{"formula": "beta-BiKSe2", "lab value": "volume 30.22 Å³/atom (298 K, diffraction)", "xc": "r²SCAN+rVV10", "volume [Å³/atom]": 30}
{"formula": "Hf2In2Sc2N3", "sg": "P-3m1", "xc": "r2SCAN meta-GGA", "volume [Å³/atom]": 15}
{"formula": "SnCaNaON", "sg": "R3m", "xc": "r²SCAN+rVV10", "volume [Å³/atom]": 16}
{"formula": "NaSiBO4", "sg": "Pca2_1", "lab value": "NaSiBO4 (P63): volume 10.25 Å³/atom (diffraction)", "xc": "r2SCAN meta-GGA", "volume [Å³/atom]": 11}
{"formula": "ZnSiN2", "sg": "P-42c", "xc": "HSE06 hybrid DFT", "volume [Å³/atom]": 10}
{"formula": "SnNb2TaC2", "sg": "P-6m2", "case": "NM calculation", "xc": "r2SCAN meta-GGA", "volume [Å³/atom]": 14}
{"formula": "Cr2MnO8", "sg": "P-3", "xc": "r²SCAN+U+rVV10", "volume [Å³/atom]": 13}
{"formula": "Na6C2O6S", "sg": "P-1", "xc": "r2SCAN meta-GGA", "volume [Å³/atom]": 15}
{"formula": "Cd2Zn4(NH2)3F9", "sg": "Cmc21", "xc": "HSE06 hybrid DFT", "volume [Å³/atom]": 12}
{"formula": "Sn3PdCa24O32", "sg": "Pm-3m", "xc": "r²SCANh", "volume [Å³/atom]": 14}
{"formula": "Sr19SiO20", "sg": "P2_1", "xc": "r2SCAN meta-GGA", "volume [Å³/atom]": 17}
{"formula": "CuTe", "sg": "P3m1", "lab value": "CuTe (Pmmn): volume 22.45 Å³/atom (diffraction)", "xc": "r²SCAN+rVV10", "volume [Å³/atom]": 23}
{"formula": "Mo6La3PbO24", "sg": "P1", "xc": "r²SCANh", "volume [Å³/atom]": 15}
{"formula": "TaTi2Cu3O8", "sg": "C2/m", "xc": "r2SCAN meta-GGA", "volume [Å³/atom]": 13}
{"formula": "AgCO3", "sg": "Cmcm", "xc": "r2SCAN meta-GGA", "volume [Å³/atom]": 14}
{"formula": "Al3Ga2Sc", "sg": "P4/mmm", "xc": "r2SCAN meta-GGA", "volume [Å³/atom]": 17}
{"formula": "CuSe2", "sg": "Pnnm", "lab value": "volume 19.43 Å³/atom (diffraction)", "xc": "r2SCAN meta-GGA", "volume [Å³/atom]": 20}
{"formula": "Rb5Ti4O6F9", "sg": "P63/mmc", "xc": "HSE06 hybrid DFT", "volume [Å³/atom]": 15}
{"formula": "Nb3I7", "sg": "Cmce", "xc": "r²SCAN+rVV10", "volume [Å³/atom]": 35}
{"formula": "BeSi4O9", "sg": "C2", "xc": "r2SCAN meta-GGA", "volume [Å³/atom]": 12}
{"formula": "Ga3Ni20B6", "sg": "Fm-3m", "xc": "r2SCAN meta-GGA", "volume [Å³/atom]": 10}
{"formula": "ordered Li4Ba1.5Ca1.5Si2N6", "sg": "C2/m", "xc": "r²SCAN+rVV10", "volume [Å³/atom]": 12}
{"formula": "In7Cd15HgCu8BS32", "sg": "P1", "xc": "r²SCANh", "volume [Å³/atom]": 23}
{"formula": "huttonite (ThSiO4)", "lab value": "volume 12.34 Å³/atom (100 K, diffraction)", "xc": "r2SCAN meta-GGA", "volume [Å³/atom]": 12}